Simulation summary

When YHfNi4Ga2 (space group P-6m2) is calculated with SevenNet-l3i5 (machine-learned potential) (remark: without LO-TO splitting), the highest phonon wavenumber at q = 0 (without LO–TO splitting) is 235 1/cm. We ran rev-vdW-DF2 on PtSSe (space group C2/m) (remark: without LO-TO splitting) and found that its highest phonon wavenumber at q = 0 (without LO–TO splitting) is 328 1/cm. We ran PBEsol on Na2MoOF5 (space group I4mm) (remark: without LO-TO splitting) and found that its highest phonon wavenumber at q = 0 (without LO–TO splitting) is 941 1/cm. When Lu2InSn3O6 (space group C2/m) (-1% biaxial strain in the (010) plane) is calculated with r²SCAN (remark: without LO-TO splitting), the highest phonon wavenumber at q = 0 (without LO–TO splitting) is 576 1/cm. We ran rev-vdW-DF2 on ordered ZnS0.8Te0.2 (space group I-4m2) (remark: without LO-TO splitting) and found that its highest phonon wavenumber at q = 0 (without LO–TO splitting) is 318 1/cm. When ScBiS3 (space group R3c) (+1.6% uniaxial strain along [1-100]) is calculated with PET-OMAD-S (machine-learned potential) (remark: without LO-TO splitting), the highest phonon wavenumber at q = 0 (without LO–TO splitting) is 329 1/cm. When BiInSb2S6 (space group Cm) (under 8 GPa) is calculated with rVV10 (remark: without LO-TO splitting), the highest phonon wavenumber at q = 0 (without LO–TO splitting) is 307 1/cm. We ran r²SCAN on ordered ZnS0.75Se0.25 (space group R3m) (remark: without LO-TO splitting) and found that its highest phonon wavenumber at q = 0 (without LO–TO splitting) is 337 1/cm. We ran r²SCAN on NaPbIrH6 (space group P3m1) (remark: without LO-TO splitting) and found that its highest phonon wavenumber at q = 0 (without LO–TO splitting) is 2067 1/cm. Experiment gives unstrained FeSi (cubic B20, P213) a highest zone-centre phonon of 454 cm⁻¹ (single crystal, 4 K, far-infrared reflectivity). When CsCl-type FeSi (under biaxial strain of +1% in the (111) plane) is calculated with PET-MAD-S 1.6 (machine-learned potential) (remark: without LO-TO splitting), the highest phonon wavenumber at q = 0 (without LO–TO splitting) is 357 1/cm. We ran PBEsol on Ba2ZrSnO6 (space group P4/mmm) (remark: without LO-TO splitting) and found that its highest phonon wavenumber at q = 0 (without LO–TO splitting) is 714 1/cm. We ran PET-MAD-S 1.6 (machine-learned potential) on In5GaSb6 (space group P-4m2) (remark: without LO-TO splitting) and found that its highest phonon wavenumber at q = 0 (without LO–TO splitting) is 202 1/cm. Experimentally, unstrained HfSiO4 (I41/amd) has a highest zone-centre phonon of 1022 cm⁻¹ (powder, Raman spectroscopy). When hafnon (HfSiO4) (under biaxial strain of +3% in the (001) plane) is calculated with r²SCAN (remark: without LO-TO splitting), the highest phonon wavenumber at q = 0 (without LO–TO splitting) is 992 1/cm. When ZrTe2 (space group R-3m) (under 1.5 GPa) is calculated with rVV10 (remark: without LO-TO splitting), the highest phonon wavenumber at q = 0 (without LO–TO splitting) is 208 1/cm. We ran PET-OMAD-S (machine-learned potential) on Pb2SnSiAs4 (space group I-4) (on the lattice of Cd2SnSiAs4) (remark: without LO-TO splitting) and found that its highest phonon wavenumber at q = 0 (without LO–TO splitting) is 406 1/cm. When TaTi2AlB8 (space group P6/mmm) is calculated with PET-OMAD-S (machine-learned potential) (remark: without LO-TO splitting), the highest phonon wavenumber at q = 0 (without LO–TO splitting) is 914 1/cm.